Calculated properties

crystal & space group & system & theory & remark & result & experiment \\
\hline
AlYZn & Imm2, #44 & - & HSE06 & - & average DOS within approximately ±0.2 eV of the Fermi level 0.494 states/eV per atom & - \\
InS2Sb & C2/m, #12 & - & sX-LDA & - & calculated band gap 0.63 eV & - \\
FePtNiCu & I-4m2 & - & PBEsol & - & average DOS within approximately ±0.2 eV of the Fermi level 0.517 states/eV per atom; avg. Fermi velocity v_F 4.507 10⁵ m/s; spin polarization around the Fermi energy -31.86 %; largest on-site spin moment 2.941 Bohr magnetons; magneto-crystalline anisotropy energy (MAE) per volume (positive values favour an easy axis) 0.927 MJ/m³; m_L (most magnetic element) 0.080 Bohr magnetons & - \\
Co5Ir2Pt3 & P3m1, #156 & +2.25% (0001) biaxial strain & PET-OMat-S (machine-learned potential) & - & energy difference ΔE with respect to the unstrained lattice 17.12 meV per atom; mean in-plane normal stress in the tension-positive convention 8.621 GPa & - \\
C6F15P & R-3, #148 & pressurized to 4.5 GPa & HSE06+D3 & - & calculated minimum direct energy gap 6.194 eV & - \\
TiNb3S8 & P-3m1 & -3% biaxial strain in the (0001) plane & r²SCAN+D3(BJ) & - & strain perpendicular to the (0001) plane 1.234 % & - \\
InSeBr & P63mc & - & HSE06+D3 & - & cell volume per atom 28.9 Å3/atom & - \\
MgO2Sn & I4mm, #107 & - & LDA (VWN) & - & calculated minimum direct energy gap 1.987 eV & - \\
CoGaMnTi & F-43m, #216 & -0.8% (001) biaxial strain & AM05 & - & average DOS within approximately ±0.2 eV of the Fermi level 1.639 states/eV per atom; avg. Fermi velocity v_F 1.225 10⁵ m/s; largest on-site spin moment 0.000 Bohr magnetons & - \\
CdMgRh8Si2Zn4 & I4/mmm, #139 & - & optPBE-vdW & - & cell volume per atom 14.2 Å3/atom & - \\
MnCu3Te4 & P-43m & - & PBEsol & doubtful & magnetocrystalline anisotropy energy (positive for an easy axis) 0.000 meV per atom & - \\
Co2IrSi4W2 & P3m1, #156 & - & TASK & - & average DOS within approximately ±0.2 eV of the Fermi level 0.586 states/eV per atom & - \\
Fe2MnSi & Pm-3m, #221 & - & optPBE-vdW & not the ground state; doubtful: it includes the strain energy of another functional's geometry & relative energy vs. Fm-3m ordering 97.02 meV per atom & - \\
NaNbO3 & Pm-3m & at 8 GPa & PET-OMat-S+D3(BJ) (machine-learned potential) & - & minimum optical phonon frequency ω_min at the Γ point (imaginary modes negative) -143.3 cm^-1 & - \\
Al2HfN4V & R3m, #160 & - & SevenNet-l3i5 (machine-learned potential) & - & shear modulus (VRH average) 99.34 GPa; modulus of elasticity (Hill average) 268.7 GPa; elastic tensor component C11 403.7 GPa; elastic tensor component C12 236.2 GPa; elastic tensor component C13 239.6 GPa; elastic tensor component C33 511.9 GPa & - \\
CGe3Sn8 & P3m1, #156 & -3% (0001) biaxial strain & PBEsol & - & average DOS within approximately ±0.4 eV of the Fermi level 0.218 states/eV per atom; energy difference ΔE with respect to the unstrained lattice 16.81 meV per atom; mean in-plane normal stress in the tension-positive convention -3.074 GPa & - \\
Bi2CdK2Rb2 & R-3m, #166 & +1% (10-10) biaxial strain & PBEsol & doubtful & hole conductivity effective mass (directional harmonic mean) 1.194 m₀ & - \\
C10H12N4O5S & P1, #1 & - & LDA & doubtful & electron effective mass m* 6.67 m₀ & - \\
spinel germanium(IV) nitride & - & -0.8% (110) biaxial strain & HSE06+BSE & - & spectral reflectance at 589 nm 19.22 %; refractive index at 589 nm 2.561 & unstrained Ge3N4 (Fd-3m): refractive index 2.4 (Brillouin scattering combined with laser ultrasonics) \\
HfFe5 & F-43m & - & PBEsol & - & a 6.688 Å; calculated density 10.16 g/cc; mean nearest-neighbour distance 2.491 Å; shortest Hf–X distance (X in the first shell) 2.774 Å; maximum distance from Hf to its first-shell neighbors 2.896 Å & - \\
AuCuNi2Se8 & C2/m, #12 & - & r²SCAN & - & cell volume per atom 20.6 Å3/atom & - \\
O4Rb4Ru & C2/m, #12 & - & MACE-MPA-0 (machine-learned potential) & - & cell volume per atom 22.4 Å3/atom & - \\
Co3Ge & Fm-3m, #225 & - & HSE03 & - & average DOS within approximately ±0.2 eV of the Fermi level 0.421 states/eV per atom; spin polarization around the Fermi energy -38.77 %; largest on-site spin moment 1.942 Bohr magnetons & - \\
Sc2RePt3Si4 & P-4m2 & - & LDA & - & cell volume per atom 15.9 Å3/atom & - \\
Sr2MnBr6 & R-3 & - & rev-vdW-DF2 & - & net magnetization 0.56 Bohr magnetons per atom & - \\
BeCuHgTe3 & Imm2, #44 & - & HSE06 & doubtful: it includes the strain energy of another functional's geometry & ΔH_f -0.22 eV atom⁻¹ & - \\
LiNbO3-type magnesium metatitanate & - & +2% (0001) biaxial strain & PBEsol & - & cell volume per atom 10.4 Å3/atom & unstrained MgTiO3 (R-3): volume 10.25 Å³/atom (diffraction) \\
O5PbSr4 & I4, #79 & - & r²SCAN & - & electron effective mass m* 0.75 m₀ & - \\
CuGdMg2 & I4/mmm, #139 & using the Mg2GdAg cell parameters & PBEsol & - & net magnetization 0.00 Bohr magnetons per atom & - \\
CuGeP2 & Ama2, #40 & - & PBEsol & - & average DOS within approximately ±0.4 eV of the Fermi level 0.328 states/eV per atom; relative energy vs. I-42d ordering 1.422 meV per atom & - \\
TaNbO5 & Pm & +2.4% biaxial strain in the (001) plane & r²SCAN & - & mean in-plane normal stress in the tension-positive convention 11.05 GPa & - \\
S2Se2Te2TiW2 & P3m1, #156 & - & HLE17 & - & net magnetization 0.16 Bohr magnetons per atom & - \\